Computed values

According to MACE-MPA-0 (machine-learned potential), the (11-20) facet of B2 Ga3 P3 Sb2 (R3m) (film 5.6 angstroms in thickness) has a surface formation energy of 0.34 J/m2.
According to DFT-HSE06, the (100) facet of Si1 Ta1 Zr1 (P4/nmm) (film 5.7 angstroms in thickness) has a DOS within ~0.2 eV of EF of 0.741 states/eV per atom.
According to DFT-r2SCAN, Si substituting for Ge in Y6ZnGeN8 (P-42m) (1 in 4) has a calculated largest Eg near the Fermi energy of 0.811 eV and a calculated E_gap (HOMO-LUMO) of 0.811 eV.
According to HISS, Ge1 P1 (R-3m) (remark: doubtful) has a calculated energy band gap of 0.57 eV. As measured, Ge1 P1 (C2/m) has a band gap of 0.9 eV.
According to DFT-HSE06, Al2 Cu1 Ir1 Ru2 (P4/mmm) (remark: doubtful: it includes the strain energy of another functional's geometry) has an E_form of -0.47 eV per atom.
According to DFT-HSE06, I substituting for Te (4-fold site) in SnAsTe3 (P-1) (1 in 18) has a DOS within ~0.4 eV of EF of 0.295 states/eV per atom.
At the MS0 level, the (001) surface of K2TiBr4I2 (C2/m) (12.5 Å film) (remark: doubtful: it includes the strain energy of another functional's geometry) shows a surface formation energy of 0.06 J/m2.
According to DFT-HSE06, As2 Ca1 Ta1 (R-3m) has a DOS within ~0.4 eV of EF of 0.381 states/eV per atom.
According to PBEsol+D3(BJ), a (100) film of Mg3 Si2 (approximately 8 Å thick, with Li on the outermost Mg sites) has an electron work function of 3.67 eV.
At the DFT-PBEsol level, Bi1 Hf1 Mg1 (P4/nmm) shows a C33 of 135.9 GPa, a C44 of 24.66 GPa, a VRH Poisson's ratio of 0.281, a longitudinal wave speed cL in a polycrystal of 3.466 km/s, a polycrystalline shear wave velocity of 1.911 km/s and a Debye temperature from elastic constants of 221.6 K.
According to DFT-r2SCAN, Fe8 Ni1 Pd1 Pt2 (C2/m) (remark: doubtful: it includes the strain energy of another functional's geometry) has a mixing enthalpy with respect to Cmmm Fe4PtNi and Cmmm Fe4PtPd of 9.400 meV per atom.
According to DFT-PBEsol, the (110) surface of Rb3BAs2 (C2/c) (13.0 Å film) has a valence band maximum below the vacuum level of 2.74 eV.
At the DFT (LDA) level, KMnSbI6 (P312) shows a net spin moment of 0.56 μB per atom.
At the DFT-PBEsol level, the (110) surface of Cu2Ge3O8 (C2/m) (9.7 Å film) (remark: not the ground state; doubtful: two programs disagree under PBEsol) shows a highest spin magnetic moment among all atomic sites of 0.621 μB.
At the vdW-DF-cx level, Ru1 Sn1 Ti1 V1 (F-43m) (remark: doubtful: it includes the strain energy of another functional's geometry) shows an E_form of -0.31 eV per atom.
At the DFT-HSE06 level, the (100) facet of Al5 Co1 Cu4 (C2/m) (film 15.0 angstroms in thickness) shows an electron work function of 4.09 eV.
At the DFT-PBEsol level, Zr3Rh2PdAl3 (P-62m) shows a minimum optical phonon frequency ω_min at the Γ point (imaginary modes negative) of 113.4 cm⁻¹.
According to AM05, the (110) facet of ordered Mg0.5Zn0.5Sc (P4mm) (film 6.6 angstroms in thickness) (remark: doubtful: it includes the strain energy of another functional's geometry) has a surface formation energy of 1.26 J/m2.
At the optB88-vdW level, a sheet of Sb2Te3 (P-3m1) (1 layer) shows an E_form of -0.04 eV per atom.
At the DFT-PBEsol level, Mn_Ti in As1 Rh1 Ti1 (Pnma) (substitution level 1/8) shows a DOS within ~0.4 eV of EF of 0.549 states/eV per atom, a spin polarization around the Fermi energy of 11.64 %, a net spin magnetization integrated over the cell of 3.152 μB and a highest spin magnetic moment among all atomic sites of 3.404 μB.
At the TM level, the (110) facet of Ba2 Hf3 O8 (C2/m) (film 11.4 angstroms in thickness) (remark: doubtful: it includes the strain energy of another functional's geometry) shows a surface formation energy of 0.98 J/m2.
According to DFT-HSE06, Rb2Li4Br5Cl (C2) has a mean interatomic distance between chlorine and its 2 nearest neighbouring atoms of 2.449 angstrom and a mean interatomic distance between bromine and its 2 nearest neighbouring atoms of 2.578 angstrom.
At the PBEsol+SOC level, the (11-20) facet of Nd1 O2 Rb1 (R-3m) (film 3.6 angstroms in thickness) shows an E_vac − E_CBM of 1.58 eV.
According to BLYP, ordered ZnSe0.6Te0.4 (R3m) has an electron band mass of 0.08 m_e.
At the DFT-HSE06 level, the (110) facet of Mg1 Mo1 Zr2 (P4/mmm) (film 9.6 angstroms in thickness) shows an electron work function of 4.15 eV.
According to HISS, the (101) facet of Ga1 K1 Po2 (I4/mcm) (film 11.0 angstroms in thickness) has an E_vac − E_CBM of 3.34 eV.
At the vdW-DF-cx level, Au4 Co1 Cu3 In4 (P2/m) shows a DOS within ~0.4 eV of EF of 0.400 states/eV per atom.
At the rev-vdW-DF2 level, Mn3Co5 (Pmm2) (remark: doubtful) shows a DOS within ~0.4 eV of EF of 1.282 states/eV per atom, a spin polarization around the Fermi energy of -2.32 % and a highest spin magnetic moment among all atomic sites of 1.432 μB.
According to DFT-HSE06, neutral V_F in Ba2 Br1 F2 I1 (P4mm) (supercell size: 24 atoms, reference: pure elements) (remark: doubtful: it includes the strain energy of another functional's geometry) has an E_f of 6.37 eV.
According to DFT-PBEsol, neutral He_i in Cu1 O4 Se1 (C2/c) (supercell size: 36 atoms, reference: pure elements) has an E_f of 0.21 eV.
According to DFT-PBEsol, Co_Ir in Al4 Cu2 Ir1 Ni1 (Cmm2) (substitution level 1/4) has an energy of substitution of 0.84 eV.
At the DFT (LDA) level, neutral V_Mg (site 2 of 2) in Mg3 N8 Si3 Y2 (Pm) (32-atom host supercell) shows a net spin magnetization integrated over the cell of 2 μB and a highest spin magnetic moment among all atomic sites of 0.739 μB.